Computed values

Task: estimate the G₀W₀@HSE06 result for K9(CN2)4(N3) (P1) (start: HSE06).
Answer: minimum direct G0W0 band gap (HSE06 starting point) 6.08 eV and minimum direct gap minus fundamental gap (G0W0 on HSE06) 0.01 eV

Q: What does r2SCAN give for Ta3ReNi2Si3 (Amm2)?
A: The E$_f$ is -0.57 eV atom⁻¹.

Task: estimate the r2SCAN result for Na$_4$SiO$_4$ (P4$_2$/nmc).
Answer: mass density 2.82 g/cm^3, ΔE vs. competing phases 42 meV/atom and cohesive energy 4.50 eV atom⁻¹
Experimentally, Na4SiO4 (P-1) has a density of 2.5 g/cm³.

Q: What does r2SCAN give for Pb$_3$TeO$_4$I$_2$ (Amm2)?
A: The magnetic moment per atom is 0.00 Bohr magnetons per atom.

Q: What does r2SCAN give for Mn$_2$NaO$_3$ (Immm)?
A: The magnetic moment per atom is 0.00 Bohr magnetons per atom.

Q: What does r2SCAN give for LaLuF6 (C2/m)?
A: The E$_f$ is -4.38 eV atom⁻¹.

Task: estimate the PBE result for LiMgPdSn (F-43m).
Answer: E$_f$ -0.58 eV atom⁻¹

Q: What does PBE give for SnRh$_3$ (I4/mmm)?
A: The E$_f$ is -0.24 eV atom⁻¹.

Q: What does r2SCAN give for BeTiC (I4$_1$md)?
A: The magnetic moment per atom is 0.00 Bohr magnetons per atom.

Task: estimate the PBEsol+DMFT at 600 K result for MnNiNaO$_4$ (P2$_1$/m) (double counting: following, kelvin: 600).
Answer: proportion of states on the magnetic ions at that gap's poorer edge 0.0 %

Q: What does r2SCAN+rVV10 give for BeRbP (Cmcm)?
A: The cell volume per atom is 28.1 A^3/atom.

Q: What does r2SCAN+rVV10 give for MgBaI$_4$ (I4$_1$/a)?
A: The E$_f$ is -1.61 eV atom⁻¹.

Q: What does r2SCAN give for monoclinic double perovskite NbInSr$_2$O$_6$?
A: The cell volume per atom is 13.4 A^3/atom.
When it is measured, the volume is 13.36 Å³/atom (diffraction).

Task: estimate the r2SCAN result for YPt2Ge2 (I4/mmm).
Answer: magnetic moment per atom 0.00 Bohr magnetons per atom

Task: estimate the r2SCAN result for HfRhSn (P-62m).
Answer: E$_f$ -0.76 eV atom⁻¹

Q: What does r2SCAN give for Sr3NiO5 (I4/mcm)?
A: The mass density is 5.10 g/cm^3, the ΔE vs. competing phases is 131 meV/atom, the cohesive energy is 4.97 eV atom⁻¹ and the DOS at E$_F$ is 0.69 per eV per atom.

Task: estimate the a fit to the RPA's screening (on r2SCAN's bands) result for Lu$_4$Sr$_3$O$_9$ (C2/m).
Answer: range-separation parameter 1.44 Å⁻¹

Task: estimate the HSE06 result for NaCuNiF6 (R3).
Answer: magnetic moment per atom 0.00 Bohr magnetons per atom

Task: estimate the LDA result for ZnCuZr (Imma) (compare: structure).
Answer: DFT-LDA atomic volume 14.79 A^3/atom, LDA-calculated formation enthalpy ΔH$_f$ at 0 K -0.216 eV atom⁻¹ and largest atomic magnetic moment in the local density approximation 0.00 Bohr magnetons

Q: What does r2SCAN+rVV10 give for Sn$_2$ZnCuEu$_2$ (P3m1)?
A: The magnetic moment per atom is 0.00 Bohr magnetons per atom.

Q: What does r2SCAN+rVV10 give for In$_2$CaS$_4$ (Imma)?
A: The mass density is 3.94 g/cm^3, the ΔE vs. competing phases is 49 meV/atom and the cohesive energy is 4.04 eV atom⁻¹.
In the lab, In2CaS4 (spinel, Fd-3m) shows a density of 4.1 g/cm³.

Task: estimate the r2SCAN result for LiYW2O8 (P2/c).
Answer: theoretical direct gap E$_g$^dir 4.17 eV

Q: What does r2SCAN give for Ti5Ni4In (P4/m)?
A: The cell volume per atom is 14.5 A^3/atom.

Q: What does r2SCAN give for Mn$_6$Na$_5$P$_6$ (Cmm2)?
A: The highest magnetic moment on any atom is 3.62 Bohr magnetons, the μ$_{0M}$ is 0.00 T, the magnitude of the spin polarisation P at the Fermi energy is 0.0 % and the energetic preference for ferromagnetism over the lowest-lying alternative ordering is -470 meV per magnetic atom.